- tetragonal Co2PtNi9 (P4/mmm): EAM (force field) compression modulus 190 GPa
- orthorhombic K2Sr8Si3S5 (Fmm2), 1 GPa: r²SCAN longest Sr bond length in the first coordination shell 3.160 angstrom, relative change in volume ΔV/V0 -3.809 %
- tetragonal Th2Ag (I4/mcm): PET-OMat-S (machine-learned potential) mean atomic volume 28 Å³ per atom; vs experiment: volume 28.06 Å³/atom (diffraction)
- Sn2TeSSe2, 2D form: r²SCAN theoretical energy band gap 0.0 eV
- rhombohedral AgAlC2O6 (R-3): MACE-MPA-0 (machine-learned potential) compression modulus 85 GPa
- monoclinic MoReS4 (Pm), uniaxially strained by +0.5% along [100]: LDA near-Fermi-level density of states (DOS, window half-width ≈ 0.2 eV) 0.511 states/eV per atom
- hexagonal niobium monophosphide (P-6m2), -1.5% isotropic strain within the (10-10) plane: optB88-vdW (remark: without LO-TO splitting) highest optical phonon frequency at Γ 372 1/cm; vs experiment: unstrained NbP (non-centrosymmetric body-centred tetragonal (NbAs type), I41md): highest zone-centre phonon 389.2 cm⁻¹ (single crystal, 300 K, polarized micro-Raman)
- trigonal lanthanum scandium oxide (P3m1): WC E_f -3.6 eV/atom